First-principles data

Within GGA-PBEsol, a neutral vacancy on the Sc sublattice (VSc) (site 2 of 3) in Sc3In3AlN7 (space group Cm, monoclinic) (cell size N_atoms = 28) is found to have a largest spin moment on one atom of 0.328 μB.
Within LDA, As at the Se position (AsSe) (next to 3 Ge) in ordered Sn0.5Ge0.5Se (space group Pmn21, orthorhombic) (1 of 16 replaced) is found to have a substitution energy of 1.1 eV.
Within vdW-DF, B2NP (space group R3m, rhombohedral) (remark: doubtful: it includes the strain energy of another functional's geometry) is found to have an energy of formation of -0.4 eV per atom.
ZrSnS2Se2 (space group Pm, monoclinic) was studied in PBE+D3(BJ), where its energy of formation equals -0.9 eV per atom.
Bi7SbTe12 (space group R3m, rhombohedral) was studied in PET-OMat-S+D3(BJ) (machine-learned potential), where its energy of formation equals -0.2 eV per atom.
Within GGA-PBE, Bi2Sb2Se3Te3 (space group Cm) is found to have a lattice constant a of 21.26 Å, a lattice constant b of 4.257 Å, a lattice constant c of 7.397 Å, a density of 6.391 g/cm³, a mean distance to the nearest neighbour of 2.912 Å and a β of the conventional cell of 96.02 °.
A (0 1 0)-oriented surface of RbAgHfTe3 (space group P21/m, monoclinic) (4.2 Å slab) was studied in PW91 (remark: doubtful: it includes the strain energy of another functional's geometry), where its surface energy equals 0.2 J/m².
Within RPBE, neutral antisite Ga on the P sublattice (GaP) in gallium phosphide (32-atom supercell, Ga-rich conditions) (remark: doubtful: it includes the strain energy of another functional's geometry) is found to have a defect formation energy of 2.2 eV.
A (1 0 0)-oriented surface of MgZn2SeTe2 (space group Imm2, orthorhombic) (8.5 Å slab) was studied in GGA-PBEsol, where its ionization potential equals 5.5 eV.
monoclinic GeP (space group C2/m) was studied in r2SCAN+D3(BJ), where its volume equals 21 Å³ per atom. Experiment gives it a volume of 20.75 Å³/atom (90 K, diffraction).
The (110) surface of Al2Cu (space group Pmmm) (8.7 Å film) was studied in EAM (force field), where its surface energy equals 1.2 J/m².
ordered W0.5Mo0.5N (space group P3m1, trigonal) was studied in GGA-PBE, where its lattice constant a equals 5.738 Å and its lattice constant c equals 5.728 Å.
A (11-20)-oriented surface of lanthanum yttrium oxide (space group P3m1, trigonal) (3.8 Å slab) was studied in PBE0@PBE, where its theoretical smallest direct gap equals 5.305 eV.
Within LDA, a (1 1 0)-oriented surface of cristobalite-like germanium diselenide (space group I-42d, tetragonal) (12.2 Å slab) (remark: doubtful: it includes the strain energy of another functional's geometry) is found to have a surface energy of 0.6 J/m².
Within PBE+D3, InGa2Al3P6 (space group Cm, monoclinic) is found to have a theoretical widest gap near the Fermi level of 1.501 eV and a theoretical gap between filled and empty levels of 1.501 eV.
A neutral vacancy on the Cu sublattice (VCu) in Cu2GaAlO4 (space group P-3m1, trigonal) ((0001) biaxial strain ε = -1.2%, 32-atom cell, relative to the pure elements) was studied in MACE-MPA-0 (machine-learned potential), where its defect formation energy equals 0.7 eV.
A (1 0 0)-oriented surface of argutite (germanium dioxide) (4.5 Å slab) was studied in rigid-ion Morse (force field), where its surface energy equals 2.1 J/m².
Within r²SCAN, a (1 1 0)-oriented surface of ordered Ge0.25Si0.75 (space group Cmcm, orthorhombic) (d_slab = 6.3 Å, hydrogen termination) is found to have a distance between the film's outermost nuclei other than H of 3.876 Å and a shortest distance between two atoms other than H of 2.344 Å.
Within SCAN, a (0 0 1)-oriented surface of gallium bismuthide (space group P4/nmm, tetragonal) (9.4 Å slab) is found to have a work function of 4.6 eV.
Within GGA-PBE, a (1 1 0)-oriented surface of CsCl-type ruthenium monosilicide (space group Pm-3m, cubic) (10.4 Å slab) is found to have a surface energy of 1.6 J/m².
Within GGA-PBE, Pd2Ni5IrSi8 (space group Cm, monoclinic) (remark: doubtful: it includes the strain energy of another functional's geometry) is found to have an energy of formation of -0.5 eV per atom.
Within GGA-PBEsol, Pb at the Al position (PbAl) in ordered Ga0.5Al0.5Sb (space group R3m, rhombohedral) (1 of 7 replaced) is found to have a lattice constant a of 4.381 Å, a lattice constant c of 21.42 Å, a mean distance from the doped site to its 4 nearest neighbours of 2.925 Å and a change in volume per atom of 2.819 %.
A (311) thin film of gold (~9 Å thick, outermost Au replaced by Al) was studied in rev-vdW-DF2, where its density of states within about 0.2 eV of the Fermi level equals 0.369 states/eV per atom.
A (11-20)-oriented surface of GeSiCSn (space group R3m, rhombohedral) (5.7 Å slab) was studied in r²SCAN, where its surface energy equals 1.3 J/m².